First-principles data

crystal  space group  theory  result  experiment
Cs$_{2}$MnAuF$_{8}$  C2/m, #12  r2SCAN+U+rVV10  ρ 5.11 g/cc; decomposition energy ΔE$_{d}$ (compound minus competing phases) 48 meV per atom  -
double perovskite Ba2ScTaO6  Fm-3m  r²SCAN  exothermicity of the CO$_{2}$ uptake reaction 1.31 eV per molecule; first-step gravimetric CO$_{2}$ capacity 11.1 %  -
CsAgCd2Te3  P42/mmc  r2SCAN+rVV10  magnetization M 0.00 μB per atom  -
LiInS$_{2}$  Fd$\bar{3}$m, #227  r²SCAN  cell volume per atom 18.8 Å³/atom  LiInS2 (Pna21): volume = 22.43 Å³/atom (diffraction)
Ag$_{4}$Ni$_{5}$O$_{10}$  P3m1, #156  r²SCAN  largest site-resolved magnetic moment 0.99 μB; μ_0M_s 0.23 T; absolute value of the spin polarization at E$_{F}$ 100 %; min(E$_{non}$-FM) − E$_{FM}$ 2 meV per magnetic atom  -
AlSO2Cl3  P-1  r2SCAN+D4  ρ 2.10 g/cc; decomposition energy ΔE$_{d}$ (compound minus competing phases) 44 meV per atom  -
Hf3Ta2O11  P21/c  HSE06  calculated bandgap energy 4.84 eV  -
KFeO$_{3}$  R$\bar{3}$, #148  r²SCAN  calculated minimum direct energy gap 1.54 eV  -